Computed values

With DFT (LDA), we obtain for CoPt₂Ni₂Si₄(112̄0) in #156 (t_film = 7.8 Å) a density of states within about 0.2 eV of the Fermi level of 0.657 states/eV per atom.
With DFT-r2SCAN, we obtain for MAB phase Mo₂AlB₂ in #65 a density of states within about 0.4 eV of the Fermi level of 0.417 states/eV per atom.
With DFT-r2SCAN, we obtain for MnAu₂Ga(110) in #225 (t_film = 8.9 Å) a calculated band gap of 0.00 eV.
With DFT-HSE06, we obtain for In₃P₂As in #5 a formation energy of -0.34 eV per atom.
With GAM, we obtain for Sc₄PdCu₂Ga(101̄0) in #166 (t_film = 4.0 Å) a work function of 3.14 eV.
With HISS, we obtain for Pb substituting for Zn in wurtzite ZnTe in P63mc (1 in 18) a calculated widest gap near the Fermi level of 1.837 eV and a calculated gap between filled and empty levels of 1.837 eV. As measured, ZnTe (P63mc) has a band gap of 2.3 eV (nanostructure, micro-photoluminescence of single nanowires at room temperature).
Calculations on Fe₄Rh₅Cu(101) in #123 (t_film = 5.8 Å) with HISS (remark: doubtful: it includes the strain energy of another functional's geometry) yield a surface energy of 2.36 J/m².
Calculations on V₉Te₇Se in #1 with DFT-PBEsol yield a volume of 19.5 Å³ per atom.
Calculations on RbWCl₆ in #166 with optPBE-vdW (remark: doubtful: a missing or small moment may come from starting with too little spin, or none) yield a density of states within about 0.4 eV of the Fermi level of 0.889 states/eV per atom.
Calculations on Ni at the Fe position (Ni_Fe) in HfCrFeAl in #216 (1 of 8 replaced) with DFT-r2SCAN (remark: doubtful) yield a lattice constant a of 6.181 Å, a mean distance from the doped site to its 8 nearest neighbours of 2.678 Å and a change in volume per atom of 0.383 %.
With SCAN+rVV10, we obtain for ordered HgS₀.₂₅Se₀.₇₅ in #38 a formation energy of -0.18 eV per atom.
Calculations on I at the Te position (I_Te) (next to 3 Mo) in TiMoSe₂Te₂ in #156 (I doping level: 25%) with optB88-vdW yield a density of states within about 0.4 eV of the Fermi level of 0.662 states/eV per atom.
Calculations on PbCd₃Se₄ in #121 with SOGGA yield an elastic constant C33 of 53.88 GPa, an elastic constant C44 of 3.20 GPa, a Poisson's ratio (Hill average) of 0.450, a longitudinal speed of sound in a polycrystal of 3.036 km/s, a transverse speed of sound in a polycrystal of 0.919 km/s and an elastic Debye temperature of 99.91 K.
Calculations on SbS₂ in #12 with r2SCAN+D4 (remark: doubtful: it includes the strain energy of another functional's geometry) yield a formation energy of -0.29 eV per atom.
With DFT (LDA), we obtain for AgBi₂Se₃Cl(010) in #11 (t_film = 10.2 Å) (remark: doubtful: it includes the strain energy of another functional's geometry) a surface energy of 0.55 J/m².
Calculations on a neutral Bi vacancy defect (Vac_Bi) in BaAgBi in #187 (supercell of 24 atoms) with DFT-r2SCAN yield a density of states within about 0.4 eV of the Fermi level of 0.269 states/eV per atom.